NaMgAs in P4/nmm, #129 (biaxially strained by -1.5% in the (001) plane) was studied in WC, where its volume equals 23 Å³/atom. Experimentally, unstrained NaMgAs (P4/nmm) has a volume of 23.26 Å³/atom (diffraction).

FePd in Pm-3m, #221 (under 1.5 GPa pressure) was studied in CHGNet 0.3.0 (machine-learned potential) (remark: not the ground state), where its volume equals 14 Å³/atom.

Within PBE, bcc Nb is found to have a volume of 18 Å³/atom. As measured, Nb (Im-3m) has a volume of 17.98 Å³/atom (diffraction).

Within MACE-MPA-0 (machine-learned potential), CoRuAl2 in P4/mmm is found to have a volume of 13 Å³/atom.

HfNbC2 in R-3m was studied in PBE, where its volume equals 12 Å³/atom.

α-alane (AlH3) (biaxially strained by -2.4% in the (0001) plane) was studied in PBEsol, where its volume equals 8 Å³/atom. As measured, unstrained AlH3 (Pnnm) has a volume of 9.52 Å³/atom (293 K, diffraction).

Within PET-MAD-S 1.6 (machine-learned potential), ordered CdSe0.5Te0.5 in R-3m, #166 (biaxially strained by +2.4% in the (0001) plane) is found to have a volume of 26 Å³/atom.

Within PBE+D3(BJ), ordered In0.75Ga0.25Se in P3m1, #156 (uniaxial strain ε = -1.5% along [1-100]) is found to have a volume of 28 Å³/atom.

Within PET-MAD-S 1.6+D3(BJ) (machine-learned potential), B4N3As in P-6m2, #187 is found to have a volume of 12 Å³/atom.

Fe6Al2SnSi3 in P3m1, #156 was studied in PBEsol, where its volume equals 14 Å³/atom.

Within PET-OMAD-S (machine-learned potential), Cu7Zn in P2/m, #10 is found to have a volume of 12 Å³/atom.

Within PBE, wurtzite HgS is found to have a volume of 27 Å³/atom. In the lab, HgS (F-43m) shows a volume of 25.05 Å³/atom (diffraction).

rhombohedral Sb in R-3m, #166 was studied in PBE+D3, where its volume equals 31 Å³/atom. Measurements on it find a volume of 30.21 Å³/atom (299 K, diffraction).

LiNa2CuTe2 in P-6m2, #187 was studied in r2SCAN+D3(BJ)-ATM, where its volume equals 24 Å³/atom.

Within PBEsol, HfRhGe in P-62m, #189 (biaxially strained by -2% in the (0001) plane) is found to have a volume of 16 Å³/atom.

Within PET-MAD-S 1.6 (machine-learned potential), MgCdPb2O6 in R3, #146 is found to have a volume of 13 Å³/atom.

Within SCAN, rock-salt KCl in Fm-3m, #225 is found to have a volume of 30 Å³/atom. Experimentally, KCl (Fm-3m) has a volume of 31.15 Å³/atom (diffraction).

Within LDA, Al2Ga2P3As in Pm, #6 (uniaxial strain ε = -1.6% along [100]) is found to have a volume of 20 Å³/atom.

SnPbSi14 in P-42m was studied in PBE, where its volume equals 22 Å³/atom.

Within MACE-MPA-0 (machine-learned potential), SrNbO2S in P4/mmm, #123 is found to have a volume of 17 Å³/atom.

CoNi7Al8 in Pmmm, #47 (biaxially strained by -0.5% in the (001) plane) was studied in PBE, where its volume equals 12 Å³/atom.

ordered Hf0.5Ti0.5N in Pmmn, #59 (under 1.5 GPa pressure) was studied in PBE, where its volume equals 11 Å³/atom.

Within PET-MAD-S 1.6 (machine-learned potential), rock-salt TiN in Fm-3m, #225 (biaxially strained by -3% in the (001) plane) is found to have a volume of 9 Å³/atom. In the lab, unstrained TiN (Fm-3m) shows a volume of 9.51 Å³/atom (diffraction).

Ag2Cu7Sn2Sb in P3m1, #156 was studied in SevenNet-l3i5 (machine-learned potential), where its volume equals 16 Å³/atom.